Band gap, by material and method

LaSF (P4/nmm)
- calculated, hybrid DFT (HSE06): 2.39 eV
- calculated, DFT (PBEsol): 1.28 eV
- calculated, GW (G0W0@HSE06): 3.02 eV
- calculated, PBE0@PBE: 3.16 eV
- calculated, mBJ: 2.41 eV
- calculated, GW (G0W0@r2SCAN): 3.06 eV
- calculated, DFT (PBE): 1.49 eV
- calculated, GW (G0W0@PBE): 2.67 eV
- lab: 2.71 eV (powder, diffuse reflectance)
- lab: 2.8 eV (optical gap, at an unstated temperature)
- lab: 3.0 eV (optical gap, tetragonal, PbFCl type, diffuse reflectance)

ScRu4B4 (I41/acd)
- calculated, DFT (r2SCAN): 0.00 eV
- lab: 0 eV (B4LuRu4 type, a metal, no gap)

LaRhSi2 (Cmcm)
- calculated, vdW-DF3-opt2: 0.00 eV
- calculated, SOGGA: 0.00 eV
- calculated, r2SCAN+rVV10: 0.00 eV
- calculated, HSE12s+SOC: 0.00 eV
- calculated, DFT (r2SCAN): 0.00 eV
- calculated, DFT (PBEsol): 0.00 eV
- calculated, DFT (LDA): 0.00 eV
- calculated, hybrid DFT (HSE06): 0.00 eV
- lab: 0 eV (oC16 (CeNiSi2 type), a metal, no gap)

RbPb2Cl5 (P21/c)
- calculated, PBE+D3: 3.62 eV
- calculated, G0W0@r2SCAN, plus r2SCAN's shift by spin-orbit coupling, on the r2SCAN+rVV10 structure: 5.00 eV
- calculated, DFT (r2SCAN): 4.08 eV
- calculated, DFT (PBE): 3.64 eV
- calculated, DFT (PBEsol): 3.52 eV
- calculated, G0W0@r2SCAN, on the r2SCAN+rVV10 structure: 5.63 eV
- calculated, LAK, on the r2SCAN+rVV10 structure: 4.30 eV
- calculated, DFT (LDA): 3.42 eV
- lab: 4.83 eV (monoclinic)